DFT results

| crystal | space group | case | theory | remark | conduction band minimum below the vacuum level [eV] | observed |
|---|---|---|---|---|---|---|
| Al2GaAs3(11-20) | P3m1, No. 156 | 8.0 Å thin film | SCAN | - | 4.17 | - |
| monoclinic gallium oxide(100) | - | 12.1 Å thin film | RPBE | - | 4.81 | electron affinity = 4 eV (single crystal, (100) face, photoemission spectroscopy) |
| ordered InP0.8As0.2(100) | Imm2, No. 44 | 4.2 Å thin film | HSE06@PBE | - | 3.37 | - |
| 3R-MoSe2 | R3m | sheet, 2 layers | PW91 | doubtful | 3.95 | - |
| ZrNCl (zirconium nitride chloride) | R-3m, No. 166 | sheet, 1-layer | r2SCAN+D3(BJ) | - | 4.71 | - |
| P2Te3 | Pnma | (010) surface, 5.8 Å film | DFT-LDA | - | 4.65 | - |
| RbSbF6 (rubidium hexafluoroantimonate) | R-3, No. 148 | (11-20) slab, 7.7 Å thin film | DFT-LDA | - | 4.84 | - |
| CdMgSSe(11-20) | R3m, No. 160 | 6.3 Å thin film | HSE06@PBE | - | 3.59 | - |